Q: What does PBEsol give for LaLuCu2O2Se2 (P4mm, #99) ((100) biaxial strain, ε = -1%) (remark: doubtful)?
A: The static dielectric constant is 20.4.

Q: What does r2SCAN+D3(BJ)-ATM give for Ta5VC3 (P3m1, #156)?
A: The volume is 13.3 Å³ per atom.

Q: What does PBEsol give for TiV4W (F-43m) (-1% biaxial strain in the (001) plane) (remark: without LO-TO splitting)?
A: The highest zone-center phonon frequency is 406 cm⁻¹.

Task: estimate the r2SCAN+D3(BJ) result for IrRhAl2 (Cmme, #67).
Answer: volume 13.7 Å³ per atom

Task: estimate the r2SCAN+D3(BJ) result for YCuSi (Cmcm).
Answer: density of states within about 0.4 eV of the Fermi level 0.394 states/eV per atom

Task: estimate the BEEF-vdW result for selenium disulfide (C2, #5) (uniaxial strain ε = +0.5% along [010]) (remark: doubtful: it relaxed to a cell whose proportions differ from the given one's by over 8%).
Answer: energy relative to the unstrained cell -0.004 meV/atom and uniaxial stress, positive in tension 0.018 GPa

Q: What does HSE03 give for RbNa4AuP2 (R-3m, #166)?
A: The elastic Debye temperature is 203.2 K.

Q: What does r2SCAN+SOC give for SrPt2Cu3 (P6/mmm, #191)?
A: The formation energy is -0.36 eV per atom.

Task: estimate the HSE06 result for AlB2As3 (I-4m2, #119) (at 7.5 GPa).
Answer: theoretical smallest direct gap 1.366 eV

Q: What does PET-OMat-S+D3(BJ) (machine-learned potential) give for Hg2PI2 (P-1, #2)?
A: The volume is 32.2 Å³ per atom.

Q: What does rev-vdW-DF2 give for CaPbC4N4S4 (C2, #5)?
A: The theoretical band gap is 2.85 eV.

Task: estimate the PBEsol result for MgPdO3 (R-3, #148).
Answer: static dielectric constant 11.2

Task: estimate the DD-r2SCANH result for Li4ZnN2 (R-3m).
Answer: theoretical smallest direct gap 3.726 eV

Task: estimate the r2SCAN result for L12 MnPt3 ((110) biaxial strain, ε = -0.8%).
Answer: net magnetic moment 1.16 μB per atom
In experiments on MnPt3 (Pm-3m), the net moment is 1.01 μB/atom (give or take 0.08, on a bulk sample).

Q: What does MACE-MPA-0 (machine-learned potential) give for AuCuGa2O4 (P-6m2, #187)?
A: The bulk modulus is 127 GPa.

Task: estimate the r2SCAN result for Cu3In2 (P-3m1, #164).
Answer: formation energy -0.01 eV per atom